First-principles data

Within optPBE-vdW, Ba1 Ga5 Ir2 in Immm is found to have a volume of 20.7 Å^3/atom.

Within PET-MAD-S 1.6 (machine-learned potential), Hf8Pt in I4/mmm is found to have a volume of 21.0 Å^3/atom.

Ag1 Co1 Cu4 Sn2 in Pmm2 (+2% biaxial strain in the (010) plane) was studied in optPBE-vdW, where its volume equals 15.7 Å^3/atom.

Within rMS-RPBEl, Al3 Pt2 U1 in P6/mmm (remark: not the ground state) is found to have a volume of 17.3 Å^3/atom.

Experiment gives unstrained AgGaS2 (I-42d) a volume of 21.30 Å³/atom (diffraction). tetragonal AgGaS2 (+1% uniaxial strain along [100]) was studied in SOGGA11, where its volume equals 22.7 Å^3/atom.

Within r2SCAN+D3(BJ), Br2 Cl4 Hf3 in P3m1 is found to have a volume of 22.2 Å^3/atom.

When Au2 V1 (Cmcm) is measured, the volume is 15.93 Å³/atom (diffraction). Within PBEsol, Au2 V1 in C2/m is found to have a volume of 15.7 Å^3/atom.

Experiment gives F3 Y1 (Pnma) a volume of 11.96 Å³/atom (diffraction). F3 Y1 in P63/mmc was studied in HSE06, where its volume equals 11.6 Å^3/atom.

Within PBEsol, Au2Al in P63/mmc is found to have a volume of 16.3 Å^3/atom.

Within MACE-MPA-0 (machine-learned potential), CdSrCrSnO6 in F-43m is found to have a volume of 12.5 Å^3/atom.

Hf1 Se6 Zr2 in P-31c (+1% biaxial strain in the (0001) plane) was studied in r2SCAN+D3(BJ), where its volume equals 25.8 Å^3/atom.

B2 TiCo in Pm-3m was studied in TPSS, where its volume equals 13.0 Å^3/atom.

ordered CrS1.5Se0.5 in P3m1 (+0.5% biaxial strain in the (0001) plane) was studied in rev-vdW-DF2, where its volume equals 16.9 Å^3/atom.

NiPd2CuSn4 in C2/m was studied in PBEsol, where its volume equals 18.6 Å^3/atom.

Measurements on unstrained SiO2 (C2/c) find a volume of 11.39 Å³/atom (diffraction). Within r²SCAN, coesite (SiO2) in C2/c (+2% biaxial strain in the (100) plane) is found to have a volume of 11.8 Å^3/atom.

As measured, C6H6BrNO (P21) has a volume of 11.13 Å³/atom (293 K, diffraction). C6H6BrNO in P21 was studied in SevenNet-l3i5+D3(BJ) (machine-learned potential), where its volume equals 10.4 Å^3/atom.